According to DFT (PBE), hexagonal Ta$_{3}$Mn$_{3}$B$_{2}$C [P-62m] has a shear modulus of 188 GPa and a Young's modulus E of 466 GPa.

According to r2SCANh, NaGaO2 [Pna21] has a cell volume per atom of 13.0 Å³/atom. Measurements on it find a volume of 13.12 Å³/atom (diffraction).

At the r2SCAN meta-GGA level, tetragonal CaTi$_{2}$Ga$_{4}$ [I4/mmm] (remark: the magnetic order is undecided) shows a magnetization M of 0.36 μ_B/atom.

According to DFT (PBE), orthorhombic Rb$_{2}$Au$_{2}$Hg [Ibam] has a magnetization M of 0.00 μ_B/atom.

According to r2SCAN meta-GGA, tetragonal LAH [P-42c] has a shear modulus of 4 GPa and a Young's modulus E of 9 GPa.

According to r2SCAN meta-GGA, orthorhombic La$_{2}$NbSiN$_{5}$ [Ima2] has a cell volume per atom of 13.4 Å³/atom.

According to r2SCAN+rVV10, NaRaAs [P-62m] has a magnetization M of 0.00 μ_B/atom.

According to DFT (PBEsol), triclinic K$_{4}$(CO$_{3}$)(O$_{2}$) [P-1] has a ΔE$_{f}$ of -1.51 eV per atom.

At the r2SCANh level, α-manganese monosulfide shows a calculated E$_{g}$ of 2.76 eV.

At the r2SCAN meta-GGA level, tetragonal Pt$_{5}$Si$_{2}$ [I4/mmm] shows a cell volume per atom of 15.8 Å³/atom.

According to r2SCAN+rVV10, rhombohedral HgPtCl$_{6}$ [R-3] has a magnetization M of 0.00 μ_B/atom.

At the r2SCAN+D4 level, triclinic AsN$_{3}$S$_{20}$Cl$_{4}$ [P1] shows a density of 1.94 g/cm3.